YScN2 (001) surface (I4_1/amd, No. 141), 13.9 Å film
functional: r2SCAN
calculated smallest direct gap: 0.466 eV

NaTl2AlF6 (110) surface (Fm-3m, No. 225), 8.8 Å film
functional: r2SCAN+rVV10
calculated smallest direct gap: 4.504 eV

InI2 (Pnna)
functional: SG4
calculated smallest direct gap: 2.028 eV

SnBiSbTe4 (P2/m, No. 10), ultrathin sheet, 1 layer
functional: rVV10
calculated smallest direct gap: 0.835 eV

ZnPS3 (P-1, No. 2), ultrathin sheet, 2 layers
functional: HISS
calculated smallest direct gap: 4.749 eV

Fr2ScInCl6 (110) surface (Fm-3m, No. 225), 15.4 Å film
functional: r2SCAN
calculated smallest direct gap: 3.028 eV

γ-H4NI
functional: rVV10
calculated smallest direct gap: 3.360 eV

PtS2 (Pbca, No. 61), ultrathin sheet, 1 layer
functional: sX-LDA
calculated smallest direct gap: 2.737 eV

InGa5TeSe5 (Cm, No. 8)
functional: HSE06+D3
calculated smallest direct gap: 1.565 eV

rutile MgF2 (110) surface, 13.1 Å film
functional: HSE12
calculated smallest direct gap: 8.854 eV
experimental value: bulk MgF2 (P42/mnm): band gap = 12.4 eV (reflectance)

Cu2SnCl6 (R-3, No. 148), ultrathin sheet, 2 layers
functional: MGGAC
remark: doubtful: the run may have ended in a false, metastable or unconverged electronic or spin state
calculated smallest direct gap: 1.372 eV

SiSn (100) surface (C2, No. 5), 3.8 Å film, hydrogen-capped
functional: HSE06
calculated smallest direct gap: 4.142 eV

MgSn2As2 (11-20) surface (R-3m, No. 166), 6.1 Å film
functional: PBEsol
calculated smallest direct gap: 0.569 eV

ZrBrCl (P2_1/m, No. 11), ultrathin sheet, 2 layers
functional: HSE06+D3
calculated smallest direct gap: 1.034 eV
hole mass (harmonic mean over directions): 0.892 m_e

IrPS3Se (C2/m, No. 12)
functional: HSE06+D3
calculated smallest direct gap: 2.610 eV

MgZnS2 (I-42d, No. 122)
functional: HISS
calculated smallest direct gap: 4.489 eV